Simulation summary

| Formula | Space group | Case | experimental value | Functional | Remark | Result |
|---|---|---|---|---|---|---|
| AuPSe2 | Pm | - | - | optB88-vdW | - | mean atomic volume 25.7 Å³/atom |
| α-elemental tin | - | +1% biaxial strain parallel to (111) | - | LDA | - | D(E) averaged from about 0.2 eV below to about 0.2 eV above E_F 0.097 states/eV per atom |
| Ag5SbY | P4/mmm, #123 | - | - | PBEsol | - | lowest ω_opt(Γ) (< 0 if imaginary) 39.83 cm-1 |
| ordered AlAs0.75Sb0.25 | P3m1, #156 | - | - | HSE06 | - | calculated energy gap 1.31 eV |
| TiAg2 | P6/mmm | - | - | PET-OMat-S (machine-learned potential) | - | lowest ω_opt(Γ) (< 0 if imaginary) 35.94 cm-1 |
| BaO4PbSn | Cmcm, #63 | - | - | TASK | - | calculated energy gap 3.98 eV |
| Hf4PdZn | Cmmm, #65 | - | - | HSE06 | - | mean atomic volume 19.8 Å³/atom |
| S2Sc3Se2 | C2/m, #12 | - | - | WC | - | D(E) averaged from about 0.2 eV below to about 0.2 eV above E_F 0.300 states/eV per atom |
| K2NaP | Fm-3m, #225 | - | - | r²SCAN | - | D_calc 1.863 g/cm3; mean nearest-neighbor separation 3.370 angstrom; length of lattice vector a 7.782 angstrom; mean distance d_avg of the 8 nearest atoms from the Na site 3.370 angstrom |
| PbO2 (plumbic oxide) | C2/m, #12 | 12 GPa | PbO2 (P42/mnm) at ambient pressure: volume = 13.88 Å³/atom (diffraction) | PBEsol | - | mean atomic volume 11.8 Å³/atom |
| CuIn3Pd2 | P-3m1, #164 | - | - | PBEsol | - | lowest ω_opt(Γ) (< 0 if imaginary) 56.34 cm-1 |
| Zr3TiN2 | Amm2 | - | - | PBEsol | - | longitudinal sound speed in the polycrystalline material 7.132 km/s; polycrystalline transverse sound velocity 4.007 km/s; Debye temperature from elastic wave velocities 540.8 K |
| BaSn2 | P-3m1 | - | - | r²SCAN | without LO-TO splitting | highest Γ-point phonon frequency 156 cm-1 |
| α-NaFeO2-type HfN2Sr | - | - | - | r²SCAN | - | arithmetic mean of the Voigt and Reuss shear moduli 124.7 GPa; aggregate Young's modulus Y (VRH) 300.8 GPa; elastic stiffness c11 345.5 GPa; elastic stiffness c12 86.25 GPa; elastic stiffness c13 74.92 GPa |
| Zr2MoAu | P4/mmm | - | - | r²SCAN | - | D(E) averaged from about 0.2 eV below to about 0.2 eV above E_F 0.751 states/eV per atom; mean carrier speed at the Fermi energy 4.120 10⁵ m/s; directionally averaged bare plasma frequency 4.678 eV; ab-plane unscreened plasma frequency 4.531 eV; ħω_p,c 4.959 eV; direction-averaged ρλ 11.06 10⁻¹⁶ Ω m² |
| ScIn5N6 | P-4m2 | - | - | PBEsol | - | lowest ω_opt(Γ) (< 0 if imaginary) 66.45 cm-1 |
| AgCaMgY | F-43m, #216 | under uniaxial strain of +2.4% in the [110] direction | - | PBEsol | - | D(E) averaged from about 0.2 eV below to about 0.2 eV above E_F 0.747 states/eV per atom; mean carrier speed at the Fermi energy 3.971 10⁵ m/s; E(ε) − E(0) 2.644 meV per atom; uniaxial normal stress (compression negative) 1.371 GPa |
| GeCl2 (germanous chloride) | P2_12_12_1, #19 | - | - | rVV10 | doubtful | length of lattice vector a 5.955 angstrom; mean nearest-neighbor separation 2.469 angstrom |
| Al2Ca2Se5 | P-3m1, #164 | - | - | r²SCAN | - | calculated energy gap 1.34 eV |
| bct elemental silicon | I4/mmm, #139 | under uniaxial strain of +1.5% in the [001] direction | unstrained Si (Fd-3m): electron mobility = 1500 cm²/(V s) (high purity); unstrained Si (phase not stated): hole mobility = 480 cm²/(V s) (300 K, heavy holes) | PBEsol on HSE06 bands + SOC | doubtful | orientation-averaged electron mobility at 300 K 1078 cm²/(V s); electron mobility along the stress direction at 300 K 2428 cm²/(V s); electron mobility μ_e at 300 K averaged over directions normal to the stress axis 402.9 cm²/(V s); 300 K hole mobility μ_p, avg. over crystal directions 824.8 cm²/(V s); hole mobility parallel to the applied stress at 300 K 577.9 cm²/(V s); average μ_h normal to the stress axis at 300 K 948.2 cm²/(V s) |
| Cl6Cu2InTl | R-3, #148 | - | - | HSE06 | - | calculated energy gap 2.91 eV |
| Al3Au2 | P-3m1, #164 | - | - | PBEsol | - | calculated energy gap 0.00 eV |
| B2 RuV | - | - | - | rev-vdW-DF2 | - | D(E) averaged from about 0.2 eV below to about 0.2 eV above E_F 1.675 states/eV per atom; mean carrier speed at the Fermi energy 2.957 10⁵ m/s |
| MgRb2Se4Zn2 | C2/m, #12 | - | - | LDA | - | mean atomic volume 24.7 Å³/atom |
| Hf4Si4TaW3 | I-42m, #121 | (001) plane strained biaxially by -2.25%, remaining dimensions unchanged | - | LDA | doubtful | D(E) averaged from about 0.4 eV below to about 0.4 eV above E_F 0.455 states/eV per atom |
| AlLaSn | P-6m2, #187 | - | - | vdW-DF3-opt1 | - | mean atomic volume 26.1 Å³/atom |
| AuNi5 | P4/mmm, #123 | - | - | optB88-vdW | - | mean atomic volume 12.1 Å³/atom |
| Al2CaPt3 | P6/mmm, #191 | - | - | PET-OMAD-S (machine-learned potential) | - | mean atomic volume 17.4 Å³/atom |
| As2MgNa2Zn | P-4m2, #115 | - | - | PBEsol | - | formation energy per atom -0.52 eV/atom |
| ZnCdAlGa3O8 | P-1 | - | - | r²SCAN | - | highest Γ-point phonon frequency of the simulation cell 709.4 cm-1; formation energy referenced to the C2/m phases of ZnCdGa4O8 and ZnCdAl4O8 -5.798 meV per atom |
| NiV2 | Fmmm, #69 | +1% biaxial strain parallel to (010) | - | r²SCAN | - | unit-cell edge length b 3.794 angstrom; lattice parameter c 11.82 angstrom; D_calc 7.270 g/cm3; mean nearest-neighbor separation 2.505 angstrom; minimum first-shell distance around V 2.505 angstrom; longest V bond length in the first coordination shell 2.831 angstrom |
| CGeSi6 | R3m, #160 | - | - | LDA | - | D(E) averaged from about 0.2 eV below to about 0.2 eV above E_F 0.040 states/eV per atom |